Simulation summary

[r²SCAN] K3ScNb2O8 (P-3m1): mean electron effective mass = 1.20 electron masses
[r2SCAN+rVV10] Cs4PbCl6 (R-3c): energy above hull = 0.0 meV/atom, cohesive energy = 3.39 eV/atom, density = 3.89 g/cm³, formation energy with spin-orbit coupling = -2.086 eV/atom
[r²SCAN] Pd9Au2Sn (#123): elastic constant (C11) = 205 GPa, elastic constant (C12) = 153 GPa, elastic constant (C13) = 161 GPa, elastic constant (C33) = 207 GPa, elastic constant (C44) = 74.7 GPa, elastic constant (C66) = 60.2 GPa
[r²SCAN] Rh2Sb (#62): states at the Fermi level = 0.62 per eV per atom
[r²SCAN] TaCo4B2 (Cmmm): electrons per atom (filled shells, Ta 5d) = 3.9, band centre from the Fermi level (filled shells, Ta 5d) = -3.65 eV, electrons per atom (filled shells, Co 3d) = 7.8, band centre from the Fermi level (filled shells, Co 3d) = -2.71 eV, electrons per atom (filled shells, B 2p) = 2.8, band centre from the Fermi level (filled shells, B 2p) = -4.68 eV
[r²SCAN] TiPtCu2 (#11): bulk modulus = 174 GPa
[r²SCAN] Ba4SrNb3O12 (#229): mean spins with what they induce (Nb) = 0.31 μB
[r²SCAN] Ti5VZn4 (#123): field gradient Vzz (V) = 3.25 ×10²¹ V/m², field gradient's asymmetry (V) = 0.00, quadrupole coupling size (V) = 4.09 MHz, highest NQR line (V) = 0.875 MHz
[r2SCAN + spin-orbit coupling] indium monosulfide (#160): r2SCAN gap with the coupling = 0.76 eV [experimental value: InS (orthorhombic, Pnnm): band gap = 2.11 eV (single crystal, 10 K, optical absorption)]
[r²SCAN] UAu2Si2 (P4/nmm): electrons per atom (filled shells, U 6d) = 2.7, band centre from the Fermi level (filled shells, U 6d) = -3.44 eV, electrons per atom (filled shells, U 5f) = 3.1, band centre from the Fermi level (filled shells, U 5f) = -0.85 eV, electrons per atom (filled shells, Au 5d) = 9.5, band centre from the Fermi level (filled shells, Au 5d) = -6.15 eV
[r2SCAN + spin-orbit coupling] C10H4N2S4 (#14): valence spin splitting = 0.00 meV, valence spin splitting coefficient α = 0.00 eV Å, conduction spin splitting = 0.00 meV, conduction spin splitting coefficient α = 0.00 eV Å
[r2SCAN+rVV10] CdHfCl6 (P-31c): mean Bader basin volume (Cd) = 15.7 Å³, mean Bader basin volume (Hf) = 11.4 Å³, mean Bader basin volume (Cl) = 30.5 Å³